Simulation summary

compound & space group & case & method & remark & result & experiment \\
\hline
CdMg$_{3}$O$_{8}$Sn$_{2}$ & No. 44 & nitrogen replacing oxygen (next to 1 Cd, 2 Mg and 1 Sn), substitution level 1/16 & HSE06 & - & calculated max. energy gap near E$_{F}$ 2.007 eV; calculated E$_{gap}$ (HOMO-LUMO) 2.007 eV; total spin magnetic moment of the cell 1 μ_B; largest single-site spin moment (m$_{max}$) 0.733 μ_B & - \\
delafossite CuInO$_{2}$ & - & - & LDA & - & calculated max. energy gap near E$_{F}$ 0.260 eV; calculated E$_{gap}$ (HOMO-LUMO) 0.260 eV & - \\
As$_{2}$BaMg$_{2}$O$_{8}$ & No. 148 & tin replacing arsenic, substitution level 1/8 & HSE06 & - & calculated max. energy gap near E$_{F}$ 3.603 eV; calculated E$_{gap}$ (HOMO-LUMO) 1.774 eV; total spin magnetic moment of the cell 1 μ_B; largest single-site spin moment (m$_{max}$) 0.701 μ_B & - \\
johachidolite (AlB$_{3}$CaO$_{7}$) & - & - & CAM-B3LYP & - & calculated max. energy gap near E$_{F}$ 10.47 eV; calculated E$_{gap}$ (HOMO-LUMO) 10.47 eV & - \\
In3Al3P2Sb4 & P1 & neutral P-on-Al antisite (site 1 of 3), 24-atom cell & HSEsol & - & calculated max. energy gap near E$_{F}$ 0.258 eV; calculated E$_{gap}$ (HOMO-LUMO) 0.258 eV & - \\
rock-salt SnTe & Fm-3m & S substituting for Te, 1 in 16 & HSE06 & doubtful: the cells may differ in a second way, such as a distortion that only some of them made, so their differences needn't come from the stated change & calculated max. energy gap near E$_{F}$ 0.255 eV; calculated E$_{gap}$ (HOMO-LUMO) 0.255 eV & undoped SnTe (Fm-3m): band gap = 0.2 eV \\
GaN$_{2}$Sc & No. 166 & neutral gallium-on-scandium antisite, calculated in a cell of 28 atoms & HSE06 & - & calculated max. energy gap near E$_{F}$ 2.958 eV; calculated E$_{gap}$ (HOMO-LUMO) 2.958 eV & - \\
Al$_{2}$BiP & No. 122 & tellurium replacing phosphorus, substitution level 1/8 & AM05 & - & calculated max. energy gap near E$_{F}$ 0.748 eV; calculated E$_{gap}$ (HOMO-LUMO) 0.000 eV & - \\